First-principles data

Hf2TiS6 in C2/m, sheet, 2 layers
functional: r2SCAN meta-GGA
electron affinity: 5.66 eV

monoclinic BiSbTe₃ in P2/m, free-standing 2D crystal, N = 2 layers
functional: PBE0@PBE
electron affinity: 3.99 eV

ordered Sn₀.₅Si₀.₅O₂, (100)-cut slab, ca. 9 Å thick, in the ordered crystal's own setting, outermost O sites occupied by Se
functional: HSE06@PBE
electron affinity: 4.61 eV

antifluorite Li2Se in Fm-3m, (111) surface, 17.2 Å film
functional: GGA-PBEsol
electron affinity: 1.50 eV

β-NbNO(001), 5.1 Å thick layer
functional: GGA-PBEsol
electron affinity: 5.20 eV

orthorhombic MgSn₃O₄ in Pmm2, free-standing 2D crystal, N = 2 layers
functional: DFT-LDA
remark: doubtful
electron affinity: 3.89 eV

GeCrTe₃, vanadium substitutional on Cr in a sheet, V doping level: 25%
functional: HSE06 hybrid DFT
electron affinity: 4.33 eV

tetragonal Ca₃H₂I₄(100) in I4/mmm, 4.5 Å thick layer
functional: r2SCAN meta-GGA
electron affinity: 3.34 eV

chalcopyrite CuGaSe2 in I-42d, (110) surface, 3.9 Å film
functional: vdW-DF2
electron affinity: 3.65 eV
lab value: CuGaSe2 (I-42d): electron affinity = 4 eV

WMoSe4 in Pmmn, sheet, 2 layers
functional: r2SCAN+rVV10
electron affinity: 3.94 eV

ordered SiAs₀.₅P₀.₅, neutral P-on-As antisite (PAs) (site 2 of 3) in a sheet, 36 atoms per supercell
functional: HSE03
remark: doubtful
electron affinity: 3.68 eV

rhombohedral BaHfN₂(112̄0) in R3m, 5.5 Å thick layer
functional: HSE06 hybrid DFT
electron affinity: 2.27 eV

tetragonal ordered Sc₀.₅In₀.₅N(110) in P4/mmm, 9.1 Å thick layer
functional: revPBE
electron affinity: 3.57 eV

zinc selenide(110), 10.0 Å thick layer
functional: HSE06@PBE
electron affinity: 3.58 eV
lab value: electron affinity = 4.12 eV ((110) face, photoemission ionisation energy minus band gap)

rutile germania(100), 8.9 Å thick layer
functional: HSE06@PBE
electron affinity: 5.88 eV

PbFCl-type bismuth oxide bromide, free-standing 2D crystal, N = 2 layers
functional: r2SCAN+D3(BJ)
electron affinity: 4.77 eV

monoclinic ordered W₀.₅Mo₀.₅S₂ in Cm, free-standing 2D crystal, N = 2 layers
functional: DFT-LDA
remark: doubtful
electron affinity: 4.25 eV

anatase-type zirconium dioxide(110), 4.2 Å thick layer
functional: revPBE
electron affinity: 2.58 eV
lab value: ZrO2 (phase not stated): electron affinity = 2.5 eV

orthorhombic InGaAlSb₃(100) in Imm2, 11.1 Å thick layer
functional: GGA-PBEsol
electron affinity: 4.15 eV

tetragonal ordered Ge₀.₅Si₀.₅O₂(110) in I4₁md, 6.5 Å thick layer
functional: HSE06@PBE
electron affinity: 5.22 eV

trigonal PbCa₂F₆(101̄0) in P3̄m1, 13.7 Å thick layer
functional: PBE0@PBE
electron affinity: 1.20 eV

α-quartz silica(0001), 5.5 Å thick layer
functional: PW91
electron affinity: 4.47 eV
lab value: SiO2 (amorphous): electron affinity = 0.9 eV (300 K, approximate)

orthorhombic Mn₂HgS₃(100) in Imm2, 6.1 Å thick layer
functional: revPBE
electron affinity: 4.25 eV

rhombohedral lithium bismuthate(112̄0) in R3̄c, 8.1 Å thick layer
functional: GGA-PBEsol
electron affinity: 6.88 eV

chalcopyrite silver thiogallate(110), 4.0 Å thick layer
functional: HSE06@PBE
electron affinity: 3.43 eV

LiAlO2 in P41212, (001) surface, 7.8 Å film
functional: PW91
electron affinity: 2.56 eV

Mg2ZnCl6 in C2/m, sheet, 2 layers
functional: r2SCAN+D3(BJ)
electron affinity: 2.75 eV

orthorhombic ordered W₀.₅Mo₀.₅Te₂ in Pmmn, free-standing 2D crystal, N = 2 layers
functional: optB88-vdW
electron affinity: 3.34 eV

tetragonal calcium hydride bromide in P4/nmm, free-standing 2D crystal, N = 3 layers
functional: PBEsol+D3(BJ)
electron affinity: 2.93 eV

hexagonal gallium(II) sulfide in P6₃mc, free-standing 2D crystal, N = 3 layers
functional: DFT-LDA
electron affinity: 4.03 eV

2H-molybdenum ditelluride, free-standing 2D crystal, 1 layer thick
functional: DFT-LDA
electron affinity: 4.02 eV
lab value: MoTe2 (P63/mmc): electron affinity = 4.14 eV (film, 5.6 nm, UPS valence edge combined with the Tauc gap)

BiSb3 in R3m, (11-20) surface, 8.8 Å film
functional: GGA-PBEsol
electron affinity: 4.23 eV